According to DFT (PBEsol), WMo3N4 [P-6m2] has an a-axis lattice constant of 2.833 angstrom, a c lattice constant of 11.34 angstrom, a density of 11.12 g/cc, an average nearest-neighbor distance of 2.142 angstrom and a smallest interatomic separation of 2.124 angstrom.
At the DFT (PBEsol) level, WMoGeSi3 [P4mm] shows an a-axis lattice constant of 3.223 angstrom and a c lattice constant of 7.919 angstrom.
At the DFT (PBEsol) level, Ni₂KSe₂ [I4/mmm, tetragonal] shows an a-axis lattice constant of 3.876 angstrom, a c lattice constant of 12.81 angstrom, a density of 5.428 g/cc, an average nearest-neighbor distance of 2.542 angstrom and a smallest interatomic separation of 2.347 angstrom. Measurements on it find a = 3.91, c = 13.414 Å (tetragonal ThCr2Si2-type, powder, diffraction).
According to DFT (PBEsol), substitutional fluorine on the oxygen site in η-Pd₂Zr₄O (1 in 4) has an a-axis lattice constant of 12.42 angstrom, a ⟨d⟩ from the doped site to its 6 NNs of 2.408 angstrom and a per-atom volume change ΔV/V_0 of 0.942 %.
According to DFT (PBE), substitutional antimony on the silicon site in Ga-jadeite (GaNaSi₂O₆) (25% Sb) has an a-axis lattice constant of 10.43 angstrom, a lattice constant b of 9.240 angstrom, a c lattice constant of 5.366 angstrom, a ⟨d⟩ from the doped site to its 4 NNs of 2.039 angstrom and a per-atom volume change ΔV/V_0 of 12.84 %.
According to PBE+D3(BJ), 6R-TaS₂ [R3m, rhombohedral] has an a-axis lattice constant of 3.316 angstrom, a c lattice constant of 34.89 angstrom, a density of 7.348 g/cc, an average nearest-neighbor distance of 2.465 angstrom and an average interlayer spacing of 5.815 angstrom. In experiments on TaS2 (R3m), a = 3.34 Å (6R). In experiments on TaS2 (2s, P63/mmc), the density is 6.93 g/cm³ (x-ray).
According to DFT (PBEsol), HfSiSe [P4/nmm, tetragonal] (under -1% of biaxial strain in the (001) plane) has an a-axis lattice constant of 3.552 angstrom and a c lattice constant of 8.315 angstrom. As measured, unstrained HfSiSe (tetragonal, P4/nmm) has a = 3.63, c = 8.32 Å.
At the PBE+D3(BJ) level, substitutional bismuth on the tellurium site (3-fold site) in rhombohedral Sb₂Te₃ (under +3% of biaxial strain in the (0001) plane, 16.7% Bi) shows an a-axis lattice constant of 4.402 angstrom, a c lattice constant of 28.43 angstrom, a ⟨d⟩ from the doped site to its 3 NNs of 3.019 angstrom and a per-atom volume change ΔV/V_0 of -1.613 %.
At the DFT (PBE) level, Cd2HgZn2S5 [R3m] shows an a-axis lattice constant of 4.054 angstrom, a c lattice constant of 50.22 angstrom, a density of 4.993 g/cc, an average nearest-neighbor distance of 2.455 angstrom and a smallest interatomic separation of 2.347 angstrom.
At the r2SCAN+D3(BJ) level, Mo₃W₂S₃Se₇ [Cm, monoclinic] shows an a-axis lattice constant of 12.99 angstrom, a lattice constant b of 3.263 angstrom and a c lattice constant of 14.71 angstrom.
At the DFT (PBEsol) level, a sheet of WSSe shows an a-axis lattice constant of 3.207 angstrom, an average nearest-neighbor distance of 2.443 angstrom, a thickness excluding van der Waals radii of 3.243 angstrom and an average nearest-neighbor distance around W (CN = 6) of 2.462 angstrom.
According to DFT (PBEsol), substitutional calcium on the sodium site in NaHF₂ [R-3m, rhombohedral] (1 in 8) has an a-axis lattice constant of 3.590 angstrom, a c lattice constant of 13.69 angstrom, a ⟨d⟩ from the doped site to its 6 NNs of 2.269 angstrom and a per-atom volume change ΔV/V_0 of 5.314 %.
According to DFT (PBEsol), a (11-20) thin film of GaInPAs (about 8 Å thick (on the ordered crystal's own axes)) has an a-axis lattice constant of 6.741 angstrom, a lattice constant b of 7.023 angstrom, an average nearest-neighbor distance of 2.421 angstrom and a thickness excluding van der Waals radii of 7.011 angstrom.
At the DFT (PBE) level, GaAl5As6 [Pmm2] shows an a-axis lattice constant of 4.057 angstrom, a lattice constant b of 12.18 angstrom and a c lattice constant of 5.728 angstrom.
At the DFT (PBEsol) level, L12 FeNi₃ shows an a-axis lattice constant of 3.488 angstrom, a density of 9.077 g/cc, an average nearest-neighbor distance of 2.466 angstrom and a smallest interatomic separation of 2.466 angstrom. Experiment gives FeNi3 (Pm-3m) a = 3.555 Å (L1_2).
At the r2SCAN meta-GGA level, As substituting for P (3-fold site) in Au2P3 [C2/m] (8.33% As) shows an a-axis lattice constant of 5.899 angstrom, a lattice constant b of 14.49 angstrom, a c lattice constant of 4.770 angstrom, a ⟨d⟩ from the doped site to its 3 NNs of 2.368 angstrom and a per-atom volume change ΔV/V_0 of 1.204 %.